With r2SCAN, we obtain for Ru2HfSb (P4/mmm, tetragonal) an atomic volume of 16.6 Å³/atom. Calculations on K4Tm3ScSe8 (R-3m, rhombohedral) with r2SCAN+rVV10 yield an atomic volume of 27.1 Å³/atom. Calculations on Li2Th2As3O (P4/nmm) with r2SCAN yield an atomic volume of 19.4 Å³/atom. With r2SCAN, we obtain for Au6GaGe (P-1) an atomic volume of 17.8 Å³/atom. With r2SCAN, we obtain for BaZnGaGe2 (I-4m2, tetragonal) an atomic volume of 22.4 Å³/atom. With r2SCAN, we obtain for Na2PtCl6 (P21/c) an atomic volume of 23.4 Å³/atom. With r2SCAN+rVV10, we obtain for Ba3Ac2UAs6 (C2/m, monoclinic) an atomic volume of 32.6 Å³/atom. With r2SCAN+rVV10, we obtain for Fr6BaCl8 (Fm-3m, cubic) an atomic volume of 46.6 Å³/atom. With r2SCAN, we obtain for NaHSe2 (P1, triclinic) an atomic volume of 23.3 Å³/atom. With r2SCAN, we obtain for Ca2Pd6B (P4/mmm, tetragonal) an atomic volume of 16.1 Å³/atom. Calculations on YRhPt2Si2 (P-3m1) with r2SCAN yield an atomic volume of 16.6 Å³/atom. Calculations on C4H5ON2I (P-1, triclinic) with r2SCAN+rVV10 yield an atomic volume of 11.6 Å³/atom. When C4H5ON2I (P-1) is measured, the volume is 12.42 Å³/atom (296 K, diffraction). With r2SCAN, we obtain for La2Rh6P (Fm-3m) an atomic volume of 17.2 Å³/atom. Calculations on C12H10Cl2N2O6 (P-1, triclinic) with r2SCAN+rVV10 yield an atomic volume of 9.6 Å³/atom. Experiment gives it a volume of 9.96 Å³/atom (90 K, diffraction). With r2SCAN+rVV10, we obtain for Y2TiTe4 (C2/m, monoclinic) an atomic volume of 30.8 Å³/atom. Calculations on gallium bismide (Fm-3m, cubic) with r2SCAN+rVV10 yield an atomic volume of 25.6 Å³/atom. With r2SCAN+rVV10, we obtain for C14H8I2 (C2/c, monoclinic) an atomic volume of 11.9 Å³/atom. In the lab, C14H8I2 (C2/c) shows a volume of 12.26 Å³/atom (223 K, diffraction). With r2SCAN, we obtain for MgZrNiCu (F-43m, cubic) an atomic volume of 15.5 Å³/atom. Calculations on InMo6Se4S4 (P1, triclinic) with r2SCAN yield an atomic volume of 20.1 Å³/atom. With r2SCAN, we obtain for Ti2Pd3Pt (Cmmm, orthorhombic) an atomic volume of 15.1 Å³/atom. With r2SCAN+rVV10, we obtain for K6O2IBr (P4/mmm, tetragonal) an atomic volume of 28.1 Å³/atom. With r2SCAN, we obtain for BiCoS (P2_13, cubic) an atomic volume of 17.6 Å³/atom. Calculations on Na5LiMn2(CO3)2(PO4)2 (Pm, monoclinic) with r2SCAN+U yield an atomic volume of 11.7 Å³/atom. With r2SCAN, we obtain for Ba5MgAg2 (I4/mcm) an atomic volume of 44.4 Å³/atom. With r2SCAN, we obtain for Ni4Zn3 (R-3) an atomic volume of 11.4 Å³/atom. Calculations on Zr3Fe7Co2 (R-3m, rhombohedral) with r2SCAN yield an atomic volume of 14.1 Å³/atom. Calculations on Rb3Pb2PaS6 (C2/m, monoclinic) with r2SCAN+rVV10 yield an atomic volume of 29.1 Å³/atom. With r2SCAN, we obtain for Sc3Ir2Ga4 (C2/m) an atomic volume of 17.0 Å³/atom. With r2SCAN, we obtain for Cs4PdGe2O7 (P-1) an atomic volume of 22.4 Å³/atom. Calculations on Sr2CaGeN (P4/mmm, tetragonal) with r2SCAN+rVV10 yield an atomic volume of 25.3 Å³/atom. Calculations on Mg5Zn4 (P6_3/mcm, hexagonal) with r2SCAN yield an atomic volume of 18.3 Å³/atom. Calculations on BaNi3S3 (P6_3/m, hexagonal) with r2SCAN yield an atomic volume of 18.0 Å³/atom.